Simulation summary

Q: What does DFT (PBE) give for α-Sn (Fd-3m) (at 4 GPa)?
A: The average volume per atom is 33.9 Å^3/atom.
Experiment gives Sn (Fd-3m) at ambient pressure a volume of 34.19 Å³/atom (diffraction).

Task: estimate the DFT (PBEsol) result for MgCdGe2O6 (R3, #146).
Answer: average volume per atom 10.6 Å^3/atom

Q: What does PET-OMat-S (machine-learned potential) give for B2 IrAl (Pm-3m, #221) (biaxial ε_∥ = -0.5%, (001) plane)?
A: The average volume per atom is 13.6 Å^3/atom.

Task: estimate the PET-OMAD-S (machine-learned potential) result for rock-salt PbSe (Fm-3m, #225) (under 2 GPa pressure).
Answer: average volume per atom 27.4 Å^3/atom
Measurements on PbSe (Fm-3m) at ambient pressure find a volume of 28.67 Å³/atom (298 K, diffraction).

Task: estimate the r2SCAN+D4 result for rock-salt BaSe (biaxial ε_∥ = -1%, (001) plane).
Answer: average volume per atom 35.7 Å^3/atom
When unstrained BaSe (Fm-3m) is measured, the volume is 35.94 Å³/atom (diffraction).

Q: What does DFT (PBEsol) give for K2Te (Fm-3m)?
A: The average volume per atom is 43.8 Å^3/atom.
Measurements on it find a volume of 45.15 Å³/atom (diffraction).

Task: estimate the DFT (PBE) result for Y2C (R-3m, #166) (under 1.5 GPa pressure).
Answer: average volume per atom 22.5 Å^3/atom
Experimentally, Y2C (R-3m) at ambient pressure has a volume of 22.71 Å³/atom (diffraction).

Q: What does DFT (PBE) give for hcp Li (P63/mmc, #194)?
A: The average volume per atom is 20.3 Å^3/atom.
In the lab, it shows a volume of 21.34 Å³/atom (78 K, diffraction).

Q: What does PET-OMAD-S (machine-learned potential) give for rock-salt NaF (Fm-3m)?
A: The average volume per atom is 12.6 Å^3/atom.
Experiment gives it a volume of 12.44 Å³/atom (303 K, diffraction).

Task: estimate the rSCAN result for MgAg2In (Fm-3m).
Answer: average volume per atom 18.7 Å^3/atom

Q: What does DFT (PBE) give for NbVN2 (P-6m2, #187)?
A: The average volume per atom is 9.9 Å^3/atom.

Task: estimate the DFT-LDA result for NaCl.
Answer: average volume per atom 20.5 Å^3/atom
When NaCl (Fm-3m) is measured, the volume is 22.42 Å³/atom (295 K, diffraction).